When W<sub>3</sub>S<sub>2</sub>Se<sub>2</sub>Te<sub>2</sub> in P3m1 (P3m1 ordering, 8% unlike pairs) is calculated with rev-vdW-DF2, the calculated band gap is 0.6 eV.
We ran HSE06+D3(BJ) on SiTe<sub>2</sub> in P2<sub>1</sub>/c and found that its calculated band gap is 1.4 eV.
When Fe<sub>5</sub>PtCoNi<sub>3</sub> intermetallic in P4mm is calculated with MGGAC, the calculated band gap is 0.0 eV.
We ran optPBE-vdW on Hf<sub>3</sub>PO in Cmcm and found that its calculated band gap is 0.0 eV.
We ran HISS on tantalum iridium germanide (TaIrGe) in P4/nmm and found that its calculated band gap is 0.0 eV. Experimentally, TaIrGe (cubic half-Heusler (LiAlSi-type), F-43m) has a band gap of 1.64 eV (ceramic, 300 K, UV-vis diffuse reflectance).
When MgB2GeO6 in R-3 (+4.5% shear strain between [1-100] and [0001]) is calculated with GW (G₀W₀@r2SCAN), the calculated band gap is 7.6 eV.
We ran vdW-DF3-opt2 on Pt3Se4 in R-3m and found that its calculated band gap is 0.0 eV.
When magnesium scandium oxide (Mg<sub>2</sub>Sc<sub>6</sub>O) in Fm-3m ((001) biaxial strain, ε = -1.2%) is calculated with DFT (PBEsol), the calculated band gap is 0.0 eV.
We ran DFT (PBEsol) on Ti2TaV3C4 in P-3m1 (at 4 GPa) and found that its calculated band gap is 0.0 eV.
We ran MS0 on tin mercury zinc selenide (SnHg<sub>2</sub>Zn<sub>2</sub>Se<sub>5</sub>) in R3m and found that its calculated band gap is 0.0 eV.
When ScAg<sub>5</sub> intermetallic in C2/m ((010) biaxial strain, ε = +2%) is calculated with SG4, the calculated band gap is 0.0 eV.
When LaRhGa in P-62m is calculated with LDA+U+SOC, the calculated band gap is 0.0 eV.